First-principles data

Formula  Symmetry  System  Method  Remark  Result  expt.
PtPdPb4  #123  -  DFT-HSE06  -  average DOS within approximately ±0.2 eV of the Fermi level 0.405 states/eV per atom  -
RbBa2TaO5  #71  under biaxial strain of +0.8% in the (010) plane  r2SCANh  -  calculated electronic band gap 4.47 eV  -
TaNbCo4Al6  #139  -  DFT-r2SCAN  -  average DOS within approximately ±0.4 eV of the Fermi level 0.485 states/eV per atom; frequency of the highest optical mode at Γ in the computed cell 407.7 1/cm; mixing energy relative to NbCo2Al3 and TaCo2Al3 in the P4/mmm structure 1.567 meV atom⁻¹  -
Ca2BiSb2  #71  -  DFT-r2SCAN  without LO-TO splitting  highest optical phonon frequency at Γ 182 1/cm  -
AgSn2  #225  under biaxial strain of +1.6% in the (111) plane  PET-OMAD-S (machine-learned potential)  without LO-TO splitting  highest optical phonon frequency at Γ 128 1/cm  -
VPdNi2Ge2  #99  at 15 gigapascals  MS-PBEl  -  volume per atom 12.3 A^3/atom  -
MgHfPdIn  #216  -  PBEsol+DMFT  -  long-time d-shell moment in the paramagnet (maximum over sites) 0.017 μ_B; max. d-shell μ_inst 0.724 μ_B; quasiparticle mass enhancement 1.007  -
TiTa2Ru3  #123  -  MS-PBEl  -  formation energy per atom -0.50 eV/atom  -
Na3Au2I  #123  -  DFT-HSE06  doubtful: it includes the strain energy of another functional's geometry  formation energy per atom -0.51 eV/atom  -
Ti2VC2  R-3m  -  MS1  -  formation energy per atom -0.64 eV/atom  -
In3AlP2As2  #38  ε = +1.5% along [001], all other strain components zero  DFT-HSE06  -  calculated minimum direct band gap 1.172 eV; E_strain 1.766 meV atom⁻¹; uniaxial stress (tension positive) 1.467 GPa  -
Pt7Ag  Fm-3m  -  GFN1-xTB (tight binding)  -  lowest zone-center optical phonon frequency (negative if imaginary) 80.33 1/cm  -
KAlC2O6  R-3  -  DFT-PBEsol  -  CBM effective mass 1.30 m_0  -
SrRuRhP2  #119  -  DFT-HSE06  -  volume per atom 18.3 A^3/atom  -
SrAuSn  #129  constrained to the SrRhSn lattice  DFT-PBEsol  -  electrical resistivity at 300 K 92.7 μΩ cm  -
CaMg2Sb2  #164  ε = +1.5% along [11-20], all other strain components zero  DFT-HSE06  -  calculated minimum direct band gap 1.931 eV  -
W3VC4  #35  -  DFT-HSE06  -  average DOS within approximately ±0.2 eV of the Fermi level 0.329 states/eV per atom  -
MgZnO2  Cmmm  +1.5% biaxial strain in the (001) plane, other dimensions held  WC  -  calculated minimum direct band gap 1.971 eV  MgZnO2 (alloy, P63mc): band gap 4.5 eV (film)
Sb2SiO5  #36  -  DFT-r2SCAN  doubtful: it relaxed to a cell whose proportions differ from the given one's by over 8%  calculated minimum direct band gap 3.687 eV  -
WRu2Zn  P4/mmm  -  PET-OMat-S (machine-learned potential)  -  incompressibility 219 GPa  -
moncheite (PtTe2)  -  under biaxial strain of -1.6% in the (0001) plane  DFT-HSE06  -  average DOS within approximately ±0.2 eV of the Fermi level 0.302 states/eV per atom; avg. Fermi velocity v_F 5.054 10⁵ m/s; E_strain 6.763 meV atom⁻¹; average of the two in-plane principal stresses (tension taken as positive) -2.447 GPa  -
ZnS  #156  shear strain of +5.4% between the [0001] and [1-100] directions  evGW0@PBEsol  -  calculated minimum direct band gap 3.411 eV  unstrained ZnS (zincblende, F-43m): band gap 3.66 eV (300 K, direct)
NiCu5Sn2  #38  constrained to the AgCu5Sn2 lattice  DFT-r2SCAN  -  calculated electronic band gap 0.00 eV  -
MgZrAu2  P63/mmc  -  PET-MAD-S 1.6 (machine-learned potential)  -  C44 36.55 GPa; ν_H 0.311; isotropic aggregate V_P 3.992 km/s; transverse elastic wave velocity in the polycrystal 2.090 km/s; Debye temperature from elastic constants 259.3 K  -